DFT results

Crystal  Space group  System  measured  Functional  Remark  Result
Al3P2As  P-4m2  at 2 GPa  -  WC  -  computed minimum vertical band gap 1.277 eV
zinc-blende CdTe  -  uniaxial [110] strain of -0.8%  unstrained CdTe (F-43m): highest zone-centre phonon = 141 cm⁻¹ (Raman scattering)  DFT (PBEsol)  without LO-TO splitting  highest optical phonon frequency at Γ 143 cm-1
Ba₂MnZn₂As₂O₂  I4/mmm, No. 139  biaxially strained by -0.5% in the (001) plane  -  PET-OMat-S (machine-learned potential)  -  elastic strain energy 0.423 meV per atom; average of the two in-plane principal stresses (tension taken as positive) -0.676 GPa
Sc₃AlC  P6₃/mmc, No. 194  -  -  HSE12  -  N(E) within ~0.2 eV of EF 0.109 states/eV per atom